First-principles data

Formula; Space group; System; Method; Result; experimental value
NiIr7; Fm-3m; -; r2SCAN meta-GGA; "rigidity modulus 209 GPa; Young's modulus 524 GPa"; -
Y4Mg3Si2; P2/m; -; r2SCAN meta-GGA; bulk modulus B 52 GPa; -
CaAl2Se4; I-4; -; r2SCAN+rVV10; net spin moment 0.0 μ_B/atom; -
Mg3Pd20Si6; I4/mmm; -; r2SCAN meta-GGA; bulk modulus B 145 GPa; -
orthorhombic yttrium indium oxide; -; -; HSE06 hybrid DFT; "calculated minimum direct band gap 4.30 eV; bandgap calculated with spin–orbit coupling (SOC) 4.30 eV; ρ 6.49 g cm⁻³; energy above the lowest-energy combination of other phases 57 meV atom⁻¹"; YInO3 (P63cm): band gap = 3.8 eV (powder, diffuse reflectance edge)
KCu14Ag3; P-3m1; -; r2SCAN meta-GGA; net spin moment 0.0 μ_B/atom; -
LiCuAl2S4; Pmn2_1; -; r2SCAN meta-GGA; "ρ 2.76 g cm⁻³; energy above the lowest-energy combination of other phases 16 meV atom⁻¹; energy of cohesion 4.27 eV atom⁻¹"; -
Cu16OsSi7O24; Pm; -; B3LYP; "bandgap calculated with spin–orbit coupling (SOC) 2.40 eV; ρ 4.46 g cm⁻³; energy above the lowest-energy combination of other phases 160 meV atom⁻¹"; -
La2Sc3O7; C2/m; (001) surface; r2SCAN meta-GGA; E_surf 1.3 J/m²; -
LaSiBO5; P2_1/c; -; HSE06 hybrid DFT; "calculated minimum direct band gap 7.01 eV; ρ 4.60 g cm⁻³; energy above the lowest-energy combination of other phases 31 meV atom⁻¹"; -
CaY10HfON11; P4/mmm; -; r2SCAN+rVV10; surface energy for the energetically favored orientation and termination 0.91 J/m²; -
(100)-oriented CoNiSn3 surface; Pnma; -; r2SCAN meta-GGA; r2SCAN molecular adsorption energy of H2S -0.16 eV; -
GeSi5; Pbam; -; HSE06 hybrid DFT; calculated VBM–CBM gap 1.4 eV; -
ordered Mg0.9375Zn0.0625O; Im-3m; -; r2SCAN+rVV10; enthalpy of formation -2.9 eV atom⁻¹; -
CuGa2TaN4; Pmn2_1; -; DD-r2SCANH with spin-orbit coupling; calculated VBM–CBM gap 2.5 eV; -
(210)-oriented ZrPt surface; P4/nmm; -; r2SCAN meta-GGA; E_vac − EF 3.8 eV; -